Simulation summary

Q: What does rVV10 give for rhombohedral Sc3BiS2Te4 in R3m?
A: The volume is 29 Å³/atom.

Task: estimate the TPSS result for WMoPt4 in P4/mmm (+1.6% uniaxial strain along [001]).
Answer: volume 15 Å³/atom

Q: What does DFT-HSE06 give for orthorhombic Mg2SrO3 in Immm?
A: The calculated band gap is 4.9 eV.

Q: What does TASK give for tetragonal Li2KCsS2 in P4mm?
A: The hole mass (harmonic mean over directions) is 1.316 m_e.

Task: estimate the r2SCAN+D3(BJ) result for Ga4Te3Se in P3m1 (at 6 GPa) (remark: without LO-TO splitting).
Answer: top optical phonon 323 cm-1

Q: What does r2SCAN+SOC give for hexagonal HfTiCAs in P63mc (on the lattice of TiNbCAs)?
A: The density of states within about 0.2 eV of the Fermi level is 0.557 states/eV per atom.

Task: estimate the MS-B86bl result for tetragonal Sn3NiCa in I4mm.
Answer: calculated band gap 0.0 eV

Task: estimate the DFT-r2SCAN result for rhombohedral SbGeSi6 in R3.
Answer: phonon-limited resistivity at 300 K 69 μΩ cm

Q: What does PET-OMat-S (machine-learned potential) give for hexagonal WTa2N3 in P-62c?
A: The elastic constant C44 is 175.0 GPa, the Poisson's ratio (Hill average) is 0.291, the longitudinal speed of sound in a polycrystal is 6.085 km/s, the transverse speed of sound in a polycrystal is 3.304 km/s and the elastic Debye temperature is 488.3 K.

Q: What does DFT-r2SCAN give for Cs3TaS2Se2 in Fmm2 (-2% biaxial strain in the (001) plane) (remark: without LO-TO splitting)?
A: The top optical phonon is 433 cm-1.

Task: estimate the HISS result for cubic Cu2O (red copper oxide) in Pn-3m.
Answer: calculated smallest direct gap 2.795 eV
When Cu2O (Pn-3m) is measured, the band gap is 2.2 eV (direct).

Q: What does DFT-PBEsol give for Lu2SiS in R-3m?
A: The elastic constant C13 is 58.51 GPa, the elastic constant C33 is 142.7 GPa, the elastic constant C44 is 79.63 GPa, the Poisson's ratio (Hill average) is 0.274, the longitudinal speed of sound in a polycrystal is 4.075 km/s and the transverse speed of sound in a polycrystal is 2.272 km/s.

Q: What does DFT-r2SCAN give for orthorhombic RuAsP in Pmn21 (+2% biaxial strain in the (001) plane)?
A: The lattice constant a is 3.006 Å, the lattice constant b is 5.388 Å, the lattice constant c is 6.008 Å, the density is 7.063 g/cm³, the mean distance to the nearest neighbour is 2.366 Å and the shortest distance from Ru to its first shell of neighbours is 2.351 Å.
When unstrained RuAsP (loellingite, Pnnm) is measured, the density is 7.41 g/cm³ (298 K).

Task: estimate the AM05 result for orthorhombic YBO2Se in Cmc21.
Answer: mean electron mass 1.57 m_e

Q: What does r2SCAN0 give for orthorhombic In4Rb2IClBr4 in Cmmm?
A: The volume is 39 Å³/atom.

Task: estimate the PBEsol+DMFT result for VZrPtS6 in P3m1.
Answer: largest lasting moment of a d shell in the paramagnet 1.112 μB, largest instantaneous moment of a d shell 1.984 μB and mass enhancement of the quasiparticles 1.996

Task: estimate the rVV10 result for SO3 in P21/c (+4.5% shear strain between [001] and [010]).
Answer: energy relative to the unstrained cell 0.646 meV/atom and shear stress 0.350 GPa

Task: estimate the DFT-HSE06 result for cubic ReSSe in F-43m.
Answer: volume 19 Å³/atom

Task: estimate the DFT-PBEsol result for tetragonal Zn2Ag2Eu in I4/mmm (on the lattice of CaAg2Zn2) (remark: without LO-TO splitting).
Answer: top optical phonon 214 cm-1

Task: estimate the DFT-PBEsol result for FeSi-type RuSi in P213 (-3% uniaxial strain along [001]) (remark: without LO-TO splitting).
Answer: top optical phonon 456 cm-1

Task: estimate the WC result for tetragonal Al2BaGe2 in I4/mmm.
Answer: density of states within about 0.2 eV of the Fermi level 0.228 states/eV per atom

Task: estimate the DFT (LDA) result for hexagonal HfTe in P-6m2 (at 4 GPa).
Answer: density of states within about 0.2 eV of the Fermi level 0.114 states/eV per atom

Q: What does DFT-HSE06 give for Mg2PtO4 in Pbam?
A: The density is 7.201 g/cm³, the mean distance to the nearest neighbour is 2.034 Å, the lattice constant a is 5.168 Å, the lattice constant b is 9.143 Å, the lattice constant c is 3.003 Å and the mean distance from the Mg site to its 7 nearest neighbours is 2.225 Å.

Q: What does DFT-HSE06 give for tetragonal Al3In2PAs4 in I-4m2?
A: The calculated band gap is 1.8 eV.

Task: estimate the HSEsol+SOC result for cubic Zn2AgLa in Fm-3m.
Answer: density of states within about 0.2 eV of the Fermi level 0.326 states/eV per atom and mean Fermi velocity 4.839 10⁵ m/s

Q: What does PET-OMat-S (machine-learned potential) give for rhombohedral Sn2Ge3 in R3m?
A: The volume is 29 Å³/atom.

Task: estimate the PET-OMat-S (machine-learned potential) result for rhombohedral PtBa in R-3m.
Answer: volume 39 Å³/atom
In experiments on PtBa (P63/mmc), the volume is 30.01 Å³/atom (293 K, diffraction).

Task: estimate the PET-OMAD-S (machine-learned potential) result for tetragonal In5P3Sb2 in I-4m2.
Answer: bulk modulus 54 GPa

Q: What does SevenNet-0 (machine-learned potential) give for WRh2 in Cmcm?
A: The volume is 15 Å³/atom.

Task: estimate the DFT (LDA) result for cubic NbFeF6 in Fm-3m (+0.5% biaxial strain in the (001) plane).
Answer: density of states within about 0.2 eV of the Fermi level 0.554 states/eV per atom, spin polarisation near the Fermi level -99.99 %, largest spin moment on one atom 3.532 μB, energy relative to the unstrained cell 0.635 meV/atom and mean in-plane stress, positive in tension 1.234 GPa

Task: estimate the DFT-PBEsol result for rhombohedral Zn3Cd2Se5 in R3m.
Answer: volume 25 Å³/atom

Q: What does DFT-HSE06 give for monoclinic Zn2CdMgSeS3 in Cm?
A: The volume is 23 Å³/atom.